crystal  symmetry  case  expt.  theory  remark  result
rubidium chromium fluoride RbCrF6  R-3  -  -  LDA  -  min. optical phonon freq. at Γ (imag. as negative) 100.4 cm⁻¹
Co2GaAl  P4/mmm  -  -  PBEsol  -  Debye temperature from elastic constants 520.6 K
copper zirconium sulfide Cu4ZrS4  I-42m  -  -  PBEsol  -  volume per atom 18 Å3/atom
rutile RuO2  -  +1.8% [110]/[001] shear strain  -  rVV10  -  density of states within about 0.2 eV of the Fermi energy 0.618 states/eV per atom; strain energy 1.172 meV/atom; shear stress τ 1.929 GPa
niobium molybdenum arsenide NbMoAs2  Imm2  -  -  HSE06  -  calculated E_gap 0.0 eV
InGa4N2As3  R3m  -  -  PET-OMat-S (machine-learned potential)  -  enthalpy of formation -0.1 eV atom⁻¹
L12-ordered Pt3Ni  -  +4.5% [110]/[001] shear strain  -  PBEsol  -  density of states within about 0.2 eV of the Fermi energy 1.559 states/eV per atom; average electron speed at the Fermi level 2.946 10⁵ m/s; spin polarisation near the Fermi level -43.34 %; largest single-site spin moment (m_max) 0.716 μ_B; shear stress τ 5.423 GPa
lanthanum iron silicide LaFeSi3  I4mm  -  -  HSE12s  -  density of states within about 0.2 eV of the Fermi energy 0.311 states/eV per atom; VRH shear modulus G 76.49 GPa; Hill Young's modulus E_H 190.6 GPa; C11 218.3 GPa; C12 72.94 GPa; C13 78.85 GPa
AgNCO  P21/m  ε_[100] = -1.5%, uniaxial  unstrained AgNCO (P21/m): volume 14.89 Å³/atom (diffraction)  r²SCAN+D3(BJ)  -  volume per atom 14 Å3/atom
Ca3Al  P4/mmm  on the lattice of Ca3Mg  -  HISS  -  calculated E_gap 0.0 eV
Li7TaO6  R3  -1.5% biaxial strain in the (11-20) plane  -  SevenNet-0 (machine-learned potential)  -  volume per atom 9 Å3/atom
Ga3InNAs3  Amm2  -  -  PET-MAD-S 1.6 (machine-learned potential)  -  enthalpy of formation -0.1 eV atom⁻¹
Cu2GeTe3  Imm2  -  -  PBEsol  -  volume per atom 26 Å3/atom
W2SiP  P4mm  -  -  HSEsol  -  Debye temperature from elastic constants 540.4 K
HP3-SiS2  -  -0.8% isotropic strain within the (001) plane  -  PET-OMat-S (machine-learned potential)  -  min. optical phonon freq. at Γ (imag. as negative) 109.4 cm⁻¹; average lattice thermal conductivity at room temperature 11.32 W/m-K; κ_L perpendicular to c at room temperature 10.58 W/m-K; c-axis phonon thermal conductivity κ_ph at room temperature 12.81 W/m-K; isotropic average of the lattice thermal conductivity tensor at room temperature in the absence of isotopic disorder 11.48 W/m-K
intermetallic HfAu4  I4/m  under uniaxial strain of +1% in the [001] direction, other dimensions fixed  -  PBEsol  -  density of states within about 0.2 eV of the Fermi energy 0.295 states/eV per atom; strain energy 1.109 meV/atom; uniaxial stress (tension positive) 2.025 GPa
CsRb4F5  C2/m  -  -  PBEsol  -  volume per atom 23 Å3/atom
TiCu2Al  Fm-3m  +1.6% biaxial strain in the (001) plane, other dimensions held  -  HISS  -  density of states within about 0.2 eV of the Fermi energy 0.325 states/eV per atom; average electron speed at the Fermi level 6.743 10⁵ m/s; strain energy 6.356 meV/atom; avg. in-plane stress (+ = tension) 4.489 GPa
BCT-ZnO  -  ε_[001] = +1.6%, uniaxial  unstrained ZnO (phase not stated): band gap 3.4 eV (bulk, experimental value)  GW (G0W0@PBEsol)  -  calculated E_gap 2.2 eV
ZrSi2C3  Pmm2  -  -  LDA  doubtful: it includes the strain energy of another functional's geometry  enthalpy of formation 0.0 eV atom⁻¹
lead tungsten fluoride PbWF6  R-3  -  -  SevenNet-0 (machine-learned potential)  -  volume per atom 19 Å3/atom
cesium indium bismuth chloride Cs2InBiCl6  Fm-3m  -  -  HSE06  -  calculated E_gap 1.9 eV
ordered In0.25Al0.75Sb  P-43m  under 3 GPa pressure  -  DD-PBE0  -  calculated E_gap 1.3 eV
A-type La2O3  -  +2.4% [0001]/[11-20] shear strain  unstrained La2O3 (P-3m1): highest zone-centre phonon 408 cm⁻¹ (single crystal, Raman spectroscopy)  r²SCAN  without LO-TO splitting  top zone-centre optical mode 443 cm⁻¹